Calculated properties

ScIrRu2 (P4/mmm) by MACE-MPA-0 (machine-learned potential) => G_VRH 75.30 GPa, E_VRH 201.4 GPa, elastic stiffness c11 263.1 GPa, elastic stiffness c12 193.7 GPa, elastic stiffness c13 170.2 GPa, elastic stiffness c33 266.6 GPa
In2Ga2NSb3 (R-3m) by DFT-LDA => ΔEf 0.2 eV per atom
ordered Ba0.75Sr0.25Po (Pm-3m) by B1WC => calculated band gap 2.2 eV
V4Mn (I4/m) by r²SCAN => lattice constant a 6.595 angstrom, c 2.889 angstrom, density 6.837 g/cm³, mean nearest-neighbor separation 2.486 angstrom
BaSr4Sc (Amm2) by PET-OMat-S (machine-learned potential) => V/N 49 Å³/atom
Na2MgZrSeS3 (P1) by BEEF-vdW (remark: doubtful: it includes the strain energy of another functional's geometry) => energy relative to the Pm ordering -3.676 meV atom⁻¹
Hf6RhGa2 (P-62m), on the lattice of Hf6RhSn2 by r²SCAN => N(E) within ~0.2 eV of EF 0.982 states/eV per atom
Mn5Si3-type Y5Si3, on the lattice of Y5Ge3 by r²SCAN => mean nearest-neighbor separation 2.959 angstrom, average Si-site bond length (11 nearest neighbors) 3.228 angstrom
ordered TaW0.25Mo0.75 (C2/m) by MACE-MPA-0 (machine-learned potential) => G_VRH 81.39 GPa, E_VRH 222.4 GPa, Γ-point frequency of the computational cell's topmost phonon branch 215.1 cm⁻¹, energy relative to the Pmmm ordering 0.661 meV atom⁻¹, Poisson's ratio νH in the Hill approximation 0.366, longitudinal wave speed cL in a polycrystal 5.129 km/s
ordered In0.2Ga0.8P0.6Sb0.4 (Imm2) by HSE => lattice constant a 4.089 angstrom, lattice parameter b 4.114 angstrom, c 29.20 angstrom, density 4.936 g/cm³, mean nearest-neighbor separation 2.471 angstrom, shortest bond length from In to its first coordination sphere 2.549 angstrom
CaV2S4 (Pnma) by MS-PBEl => spin polarization P close to the Fermi level 99.90 %, largest local spin magnetic moment μ_spin 1.932 μ_B
fluorite-type silica (Fm-3m) by TM => calculated band gap 2.0 eV; vs experimental value: SiO2 (phase not stated): band gap = 9.0 eV (300 K)
C7BrF4N (Pna21), at 3 GPa by rVV10 => V/N 12 Å³/atom; vs experimental value: C7BrF4N (Pna21) at ambient pressure: volume = 14.34 Å³/atom (180 K, diffraction)
C2H6Cl5TaTe (Cmc21), +5.4% shear strain between [010] and [001] by r²SCAN+D3(BJ) => calculated band gap 2.1 eV
Sn2NiF6 (Cmce) by PBE+U => ΔEf -2.4 eV per atom
SrVF6 (R-3m) by SevenNet-l3i5 (machine-learned potential) => lowest ω_opt(Γ) (< 0 if imaginary) 22.40 cm⁻¹